Simulation summary

| Compound | Space group | System | Method | Remark | Volume per atom [Å³ per atom] | experimental value |
|---|---|---|---|---|---|---|
| Ta2WMoSe8 | P3m1 | +1.5% biaxial strain in the (0001) plane | PBE+D3(BJ) | - | 21 | - |
| alpha-ferric phosphate | - | - | DFT (r2SCAN) | not the ground state | 14 | volume 13.66 Å³/atom (293 K, diffraction) |
| CoFe2Pd2 | I4mm | - | PET-OMat-S (machine-learned potential) | - | 13 | - |
| ThAu2 | P6/mmm | at 6 GPa | AM05 | - | 21 | ThAu2 (P6/mmm) at ambient pressure: volume 22.25 Å³/atom (diffraction) |
| delafossite CoO2Pd | R-3m | - | DFT (PBE) | - | 11 | - |
| BiSb3Se2Te4 | R3m | biaxial ε_∥ = +3%, (0001) plane | PET-MAD-S 1.6+D3(BJ) (machine-learned potential) | - | 32 | - |
| O4TiW | Cmmm | biaxial ε_∥ = -1.5%, (001) plane | revPBE | - | 11 | - |
| Sr2RhO4 | I4/mmm | - | PET-OMat-S (machine-learned potential) | - | 14 | - |
| GaInN2 | P-4m2 | biaxial ε_∥ = -3%, (001) plane | DFT (PBE) | - | 13 | - |
| Ba2Fe3LaO9 | P-3m1 | - | DFT-LDA | - | 11 | - |
| As3GaIn2 | I-4m2 | biaxial ε_∥ = -3%, (001) plane | DFT (PBEsol) | - | 26 | - |
| AlNi2Sb | Pmn21 | - | DFT (PBE) | - | 15 | - |
| SiSn | Cm | -1% strain applied along the [010] axis | DFT (PBEsol) | - | 26 | - |
| Ni2Cu5 | C2/m | -1% biaxial strain in the (001) plane | PW91 | - | 11 | - |
| AlAuCdO4 | R3m | - | DFT (PBEsol) | - | 12 | - |
| CsRb2Ni2F7 | I4/mmm | - | PBE+U | - | 16 | - |
| Y3TiO6 | P-62m | -1% biaxial strain in the (0001) plane | DFT (PBEsol) | - | 17 | - |
| AlCd3GaO8Sn | Cm | - | DFT (PBE) | - | 13 | - |
| GeSiTiZr | Pm | biaxial ε_∥ = -0.75%, (001) plane | DFT (PBEsol) | - | 16 | - |
| Hf2SSeTe2 | Cm | biaxial ε_∥ = -2%, (100) plane | PBE+D3(BJ) | - | 25 | - |
| Ag2S6TeV3 | P-62m | -1.2% strain applied along the [1-100] axis | DFT (r2SCAN) | - | 18 | unstrained Ag2S6TeV3 (P-62m): volume 17.74 Å³/atom (293 K, diffraction) |
| C7Hf2Ta5 | I4/mmm | - | SevenNet-0 (machine-learned potential) | - | 12 | - |
| HgZnSeTe | R3m | -1% uniaxial strain along [0001] | DFT (PBE) | - | 30 | - |
| Bi2LiPPd4 | P4/mmm | - | MACE-MPA-0 (machine-learned potential) | - | 25 | - |
| ScLaBiFeO6 | R3 | +1.5% uniaxial strain along [0001] | DFT (PBEsol) | not the ground state | 13 | - |
| Cd2ZnS3 | I-4m2 | +1% uniaxial strain along [100] | DFT (PBEsol) | - | 23 | - |
| arsenopyrite iron arsenic sulfide | - | - | DFT-LDA | doubtful | 14 | volume 14.62 Å³/atom (diffraction) |
| silica | P6322 | biaxial ε_∥ = +1.2%, (10-10) plane | non-SCC DFTB (tight binding) | - | 15 | unstrained SiO2 (P3221): volume 12.54 Å³/atom (diffraction) |
| N6TiZr5 | C2/m | +4.5% strain applied along the [001] axis | DFT (PBEsol) | - | 12 | - |
| aluminium fluoride | Pm-3m | - | PET-MAD-S 1.6 (machine-learned potential) | - | 12 | AlF3 (R-3c): volume 10.92 Å³/atom (diffraction) |
| MgZn2O3 | Cmc21 | -2% uniaxial strain along [010] | rigid-ion Morse (force field) | - | 12 | - |
| C2SiTi | P3m1 | - | PET-OMat-S (machine-learned potential) | - | 12 | - |